Computed values

MoTa2Zr (space group P4/mmm) was studied in PET-OMat-S (machine-learned potential), where its volume equals 19 Å³ per atom. ordered Ge0.75Sn0.25 (space group P-6m2) was studied in GFN1-xTB (tight binding), where its volume equals 26 Å³ per atom. AuNbTiSc (space group P4mm) was studied in PET-OMat-S (machine-learned potential), where its volume equals 19 Å³ per atom. Within HSE03, In4BSb5 (space group Imm2) (+1% biaxial strain parallel to (001)) is found to have a volume of 31 Å³ per atom. Within PBEsol, Au3Ti2Mg (space group P4/mmm) is found to have a volume of 17 Å³ per atom. NbMo2 (space group Fd-3m) was studied in r2SCAN, where its volume equals 17 Å³ per atom. RuMoVTa (space group P4mm) (+1% biaxial strain parallel to (100)) was studied in PBEsol, where its volume equals 15 Å³ per atom. Within LDA, BiGaF6 (space group R-3) is found to have a volume of 13 Å³ per atom. IrBa (space group R-3m) (P = 8 GPa) was studied in HSE06, where its volume equals 25 Å³ per atom. NiAs-type ScTe was studied in PBEsol, where its volume equals 25 Å³ per atom. Within r2SCAN, CsKZrF6 (space group P312) is found to have a volume of 23 Å³ per atom. Within LDA, MgPb2Se2Te (space group Immm) is found to have a volume of 27 Å³ per atom. Measurements on InBr3 (C2/m) find a volume of 30.33 Å³/atom (diffraction). Within r2SCAN+D3(BJ), InBr3 (space group C2/m) is found to have a volume of 31 Å³ per atom. When MgRbCl3 (P63/mmc) is measured, the volume is 25.54 Å³/atom (diffraction). MgRbCl3 (space group Pm-3m) was studied in PBEsol, where its volume equals 25 Å³ per atom. Within r2SCAN, Cu2Nb (space group Immm) is found to have a volume of 14 Å³ per atom. Within PBEsol, Ni3S (space group Cmcm) is found to have a volume of 11 Å³ per atom.